{"compound": "PtSi", "space_group": "P63/mmc, hexagonal", "method": "SCAN", "remark": "doubtful: it includes the strain energy of another functional's geometry", "formation energy per atom [eV per atom]": -0.75, "experiment": "PtSi (Pnma): formation enthalpy -120 kJ/mol (298.15 K)"}
{"compound": "Au3PdCu4Sn4", "space_group": "Amm2", "method": "PET-OMat-S (machine-learned potential)", "average volume per atom [Å³/atom]": 18.3}
{"compound": "Si2CGe", "space_group": "R3m, rhombohedral", "system": "-1% biaxial strain in the (0001) plane", "method": "GFN1-xTB (tight binding)", "density of states N(E) averaged over approximately EF ± 0.2 eV [states/eV per atom]": 0.142}
{"compound": "ordered Ga0.5Al0.5As", "space_group": "P3m1, trigonal", "system": "-0.8% biaxial strain in the (0001) plane", "method": "PET-OMat-S (machine-learned potential)", "E_strain [meV per atom]": 1.446, "mean biaxial stress (tension positive) [GPa]": -1.239}
{"compound": "M-YTaO4", "space_group": "C2/c", "method": "SevenNet-l3i5+D3(BJ) (machine-learned potential)", "energy difference ΔE with respect to the P2/c phase [meV per atom]": 2.78}
{"compound": "GeSb2SeTe3", "system": "2D form", "method": "r²SCAN", "remark": "doubtful", "valence band maximum below the vacuum level [eV]": 5.10}
{"compound": "Zn4Pd4LaEu2", "space_group": "Immm, orthorhombic", "method": "PBE+U", "average volume per atom [Å³/atom]": 20.9}
{"compound": "WMoS6", "space_group": "Cmmm", "method": "PBE", "density of states N(E) averaged over approximately EF ± 0.4 eV [states/eV per atom]": 0.583}